DFT results

G0W0 with the Bethe-Salpeter equation (from r²SCAN) run on CaSnGeO5 (space group C2/c) finished: calculated optical gap by G0W0 and the Bethe-Salpeter equation = 4.93 eV, energy of the lowest direct exciton by G0W0 and the Bethe-Salpeter equation = 4.93 eV, calculated binding energy of the exciton that the optical gap counts = 0.41 eV
G0W0 with the Bethe-Salpeter equation (from r²SCAN) run on ilmenite cadmium metatitanate (remark: estimated for the indirect exciton, with the direct one at 4.47 eV) finished: calculated optical gap by G0W0 and the Bethe-Salpeter equation = 4.36 eV [measured: CdTiO3 (R-3): band gap 4.03 eV (film, 174.85 nm, UV-Vis transmission)]
G0W0 with the Bethe-Salpeter equation (from r²SCAN) run on quartz-type boron orthophosphate (remark: estimated for the indirect exciton, with the direct one at 10.12 eV) finished: calculated optical gap by G0W0 and the Bethe-Salpeter equation = 9.98 eV
G0W0 with the Bethe-Salpeter equation (from r²SCAN) run on LiBrO3 (space group Pnma) (remark: estimated for the indirect exciton, with the direct one at 5.47 eV) finished: calculated optical gap by G0W0 and the Bethe-Salpeter equation = 5.32 eV
G0W0 with the Bethe-Salpeter equation (from r²SCAN) run on lithium tetrathiophosphate (Li3PS4) (space group I-42m) finished: calculated optical gap by G0W0 and the Bethe-Salpeter equation = 4.17 eV, energy of the lowest direct exciton by G0W0 and the Bethe-Salpeter equation = 4.17 eV, calculated binding energy of the exciton that the optical gap counts = 0.88 eV
G0W0 with the Wannier-Mott model (from r²SCAN) run on beta-NaFeO2-type lithium gallium disulfide (remark: with the binding by the Wannier-Mott model) finished: calculated optical gap by G0W0 and the Bethe-Salpeter equation = 4.75 eV [measured: band gap 3.93 eV (300 K, optical absorption)]
G0W0 with the Bethe-Salpeter equation (from r²SCAN) run on K2ZrSiO5 (space group Cmcm) (remark: estimated for the indirect exciton, with the direct one at 5.22 eV) finished: calculated optical gap by G0W0 and the Bethe-Salpeter equation = 5.11 eV
G0W0 with the Bethe-Salpeter equation (from r²SCAN) run on K2SnGe2O7 (space group C2/c) finished: calculated optical gap by G0W0 and the Bethe-Salpeter equation = 4.96 eV, energy of the lowest direct exciton by G0W0 and the Bethe-Salpeter equation = 4.96 eV, calculated binding energy of the exciton that the optical gap counts = 0.58 eV
G0W0 with the Wannier-Mott model (from r²SCAN) run on Ca2GeSiN4 (space group Pc) (remark: with the binding by the Wannier-Mott model) finished: calculated optical gap by G0W0 and the Bethe-Salpeter equation = 4.91 eV
G0W0 with the Wannier-Mott model (from r²SCAN) run on rhombohedral caesium germanium chloride (space group R3m) (remark: with the binding by the Wannier-Mott model) finished: calculated optical gap by G0W0 and the Bethe-Salpeter equation = 3.23 eV
G0W0 with the Bethe-Salpeter equation (from r²SCAN) run on Rb2(OH)Cl (space group P21/m) finished: calculated optical gap by G0W0 and the Bethe-Salpeter equation = 5.78 eV, energy of the lowest direct exciton by G0W0 and the Bethe-Salpeter equation = 5.84 eV, calculated binding energy of the exciton that the optical gap counts = 1.13 eV